First-principles data

At the LDA level, Si5Ge2Sn3 (space group Imm2) shows a computed energy of the lowest unoccupied state relative to the highest occupied state of 0.000 eV. According to HSE03, AgAuHg2S2 (space group P-1) (remark: doubtful: it includes the strain energy of another functional's geometry) has an energy of mixing ΔE_mix (reference states: AuHgS and AgHgS, both in space group C2/m) of -4.582 meV per atom. According to HSE, a neutral missing Ga atom (site 3 of 3) in Ga4In3ZnBa2 (space group P-4m2) (vs. pure elements, 30 atoms/cell) (remark: doubtful: it includes the strain energy of another functional's geometry) has a ΔE_f of 1.18 eV. At the AM05 level, Zr-site Bi (8-fold site) in Mn5Si3-type Zr5Si3 (substitution level 1/20) shows a D(E) averaged from about 0.4 eV below to about 0.4 eV above E_F of 0.591 states/eV per atom. According to GGA-PBEsol, SnNiCuAg (space group Ama2) has a D(E) averaged from about 0.2 eV below to about 0.2 eV above E_F of 0.399 states/eV per atom. At the GGA-PBEsol level, Sb-site P in CuLa2SbS5 (space group Ima2) (substitution level 1/4) (remark: doubtful: it relaxed to a cell whose proportions differ from the given one's by over 8%) shows a substitution energy of 0.39 eV. According to HSEsol, Ag3BrI2 (space group Imm2) has a computed energy band gap of 2.27 eV. At the PBEsol+SOC level, PtU (11-20) (space group R-3m) (t_film = 7.1 Å) shows a net magnetization of 0.67 μB per atom. At the GGA-PBEsol level, a (010)-oriented slab of AlGa3Ca2 (slab thickness of about 9 Å, indexed in the ordered cell, Al atoms nearest the surface replaced with Zn) shows a D(E) averaged from about 0.2 eV below to about 0.2 eV above E_F of 0.561 states/eV per atom. At the r²SCAN level, O-site P (site 2 of 4) in Ga2GeO5 (space group Pnnm) (substitution level 1/20) shows a substitution energy of 5.78 eV. At the HSE level, Ba-site Lu in cubic BZO (substitution level 1/8) shows a computed largest gap near E_F of 4.785 eV and a computed energy of the lowest unoccupied state relative to the highest occupied state of 0.000 eV. As measured, undoped BaZrO3 (perovskite, Pm-3m) has a band gap of 5.0 eV (powder, optical spectroscopy). According to HSE, NiMg6O8 (space group Fm-3m) has a length of lattice vector a of 8.320 Å, a density of 3.834 g/cm^3, an average nearest-neighbor distance ⟨d_NN⟩ of 1.986 Å and an average distance d_avg from Mg to the 6 nearest atoms of 2.087 Å. At the r²SCAN level, CuYS2 (001) (space group P212121) (t_film = 6.2 Å) shows an ionisation energy of 5.62 eV. At the r²SCAN level, N-site O (next to 4 Hf and 2 Zr) in TiZr3HfN5 (space group I4mm) (substitution level 1/25) shows a D(E) averaged from about 0.4 eV below to about 0.4 eV above E_F of 0.363 states/eV per atom. According to r²SCAN, MoTa3N4 (110) (space group P2/m) (t_film = 12.5 Å) has a work function Φ of 4.38 eV. At the GGA-PBEsol level, CdK2SbH (010) (space group P21/m) (t_film = 9.6 Å) shows an ionisation energy of 3.43 eV. At the HSE level, Zn2RbCsP2 (11-20) (space group P-3m1) (t_film = 10.2 Å) shows an average nearest-neighbor distance ⟨d_NN⟩ of 2.672 Å, a distance between the top and bottom atomic planes of the slab of 9.651 Å and a smallest interatomic separation of 2.206 Å. According to LDA, Cu-site Mo in chalcopyrite copper gallium ditelluride (substitution level 1/16) (remark: doubtful: it includes the strain energy of another functional's geometry) has a substitution energy of 3.34 eV. According to GGA-PBEsol, GdRbO2 (space group R-3m) has a highest spin magnetic moment among all atomic sites of 6.859 μ_B. At the GGA-PBEsol level, Ni5Pt2Fe3 (space group P4/mmm) shows a length of lattice vector a of 2.579 Å and a lattice parameter c of 17.66 Å. According to r²SCAN, the (100) surface of Mg5HfAu6 (space group C2/m) (13.9 Å film) has a D(E) averaged from about 0.2 eV below to about 0.2 eV above E_F of 0.356 states/eV per atom. According to DD-r2SCANH, Ta-site Nb in VTaO5 (space group Pnma) (substitution level 1/4) has a computed largest gap near E_F of 4.065 eV and a computed energy of the lowest unoccupied state relative to the highest occupied state of 4.065 eV. At the HSE level, S-site I (site 3 of 3) in SnAgLa3S7 (space group P63) (substitution level 1/28) (remark: doubtful: it includes the strain energy of another functional's geometry) shows a substitution energy of 1.99 eV. At the optB88-vdW level, Ga2InS2Se (space group Cm) shows a computed energy band gap of 1.37 eV.